Computed values

Crystal	Space group	Case	Method	Result
SrMg2Cl6	P-31m	-	a hybrid's calculation of manganese's light (HSE06 ΔSCF on r2SCAN+U's structure, scaled to measurement)	energy of Mn²⁺'s emission 2.003 eV
NiAs-type AlAs	-	(11-22) face	r2SCAN meta-GGA	work function 5.07 eV